DFT results

Task: estimate the r2SCAN meta-GGA result for zinc-blende GaN (F-43m).
Answer: max. Γ phonon freq. (computed cell) 686.3 1/cm

Q: What does HSE06+D3 give for orthorhombic Sb2Se3 (Pnma) (-2% uniaxial strain along [001])?
A: The atomic volume is 27.4 Å³ per atom.
Experiment gives unstrained Sb2Se3 (Pnma) a volume of 27.09 Å³/atom (diffraction).

Task: estimate the DFT (PBEsol) result for TiTaGe (I4/mmm).
Answer: atomic volume 16.7 Å³ per atom

Q: What does r2SCAN+SOC give for Ta3Ga (P4/mmm)?
A: The electronic density of states near the Fermi level (within about 0.2 eV) is 0.529 states/eV per atom.